[HSE06] delta-Al3Ni2 (P-3m1), -3% strain applied along the [11-20] axis: cell volume per atom = 13 Å³/atom
[r2SCAN] SrCaAu2Ga2 (P-3m1): cell volume per atom = 23 Å³/atom
[WC] FeGa2Si (P63/mmc): cell volume per atom = 14 Å³/atom
[MS1] BaSb2O6 (P4/mmm): cell volume per atom = 14 Å³/atom; vs experimental value: BaSb2O6 (P-31m): volume 15.59 Å³/atom (294 K, diffraction)
[r2SCAN+rVV10] CoNiF2Br2 (Pm): cell volume per atom = 18 Å³/atom
[r2SCAN] Ag2ZnPbS4 (I-4): cell volume per atom = 24 Å³/atom
[PET-OMat-S+D3(BJ) (machine-learned potential)] LiLaTe2 (R-3m): cell volume per atom = 30 Å³/atom
[mBEEF] TiTaGe (P4/nmm): cell volume per atom = 16 Å³/atom
[PET-MAD-S 1.6 (machine-learned potential)] orthorhombic Cu2GeSe3, (001)-plane biaxial strain: -1%: cell volume per atom = 21 Å³/atom; vs experimental value: unstrained Cu2GeSe3 (Cc): volume 21.48 Å³/atom (293 K, diffraction)
[PET-OMat-S (machine-learned potential)] herzenbergite (SnS), (010)-plane biaxial strain: +2.4%: cell volume per atom = 27 Å³/atom; vs experimental value: unstrained SnS (Pnma): volume 24.19 Å³/atom (diffraction)
[HSE06+D3(BJ)] C2H3AgClN (P21/m), external pressure of 6 GPa: cell volume per atom = 11 Å³/atom
[PBEsol] InGaNBi (Pmn21) (remark: doubtful: it relaxed to a cell whose proportions differ from the given one's by over 8%): cell volume per atom = 22 Å³/atom
[SevenNet-l3i5 (machine-learned potential)] NaMnCl3 (R-3): cell volume per atom = 24 Å³/atom; vs experimental value: volume 23.36 Å³/atom (diffraction)
[HSE06] Ca8SnGeP2 (I4/mmm), external pressure of 1 GPa: cell volume per atom = 29 Å³/atom
[HSE03] Nb3FeRh2 (P4/mmm) (remark: doubtful): cell volume per atom = 15 Å³/atom
[HSE06] PdAuZn (I4mm): cell volume per atom = 15 Å³/atom
[HISS] SrCaMgAsP (Cmc21): cell volume per atom = 26 Å³/atom
[r2SCAN] LaLu3N2Se2F2 (Cm), (010)-plane biaxial strain: -0.5%: cell volume per atom = 19 Å³/atom
[HSE06] SnSe2 (I-42d): cell volume per atom = 34 Å³/atom; vs experimental value: SnSe2 (P-3m1): volume 25.64 Å³/atom (diffraction)
[r2SCAN] NaLuRuH6 (F-43m): cell volume per atom = 9 Å³/atom
[N12] Ba2IrZnN (P4/mmm), -2% strain applied along the [110] axis: cell volume per atom = 25 Å³/atom
[WC] MgZr3Ti2 (P4/mmm): cell volume per atom = 21 Å³/atom
[PET-OMAD-S (machine-learned potential)] TaV (Pm-3m), periodic 1/1 multilayer: cell volume per atom = 15 Å³/atom
[r2SCAN+D3(BJ)-ATM] ReMoS3Te (P3m1): cell volume per atom = 19 Å³/atom
[r2SCAN] KGaSi (P63/mmc): cell volume per atom = 27 Å³/atom
[HSE06+D3] LaH2Br (R-3m), at 1.5 GPa: cell volume per atom = 18 Å³/atom
[SevenNet-0 (machine-learned potential)] VRh (Cmmm), +3% biaxial strain in the (100) plane: cell volume per atom = 14 Å³/atom; vs experimental value: unstrained VRh (P4/mmm): volume 13.58 Å³/atom (diffraction)
[r2SCAN] tetragonal zircon BiVO4 (I41/amd), -0.8% strain applied along the [100] axis: cell volume per atom = 14 Å³/atom; vs experimental value: unstrained BiVO4 (I41/amd): volume 14.63 Å³/atom (diffraction)
[PBEsol] VWPt2 (Cmmm): cell volume per atom = 14 Å³/atom
[WC] Cs2Al2As2S (C2/m), external pressure of 6 GPa: cell volume per atom = 25 Å³/atom
[PET-OMat-S (machine-learned potential)] CdSe (I4/m): cell volume per atom = 36 Å³/atom; vs experimental value: CdSe (P63mc): volume 28.05 Å³/atom (diffraction)
[r2SCAN] Rb2HgF5 (P4/mmm): cell volume per atom = 21 Å³/atom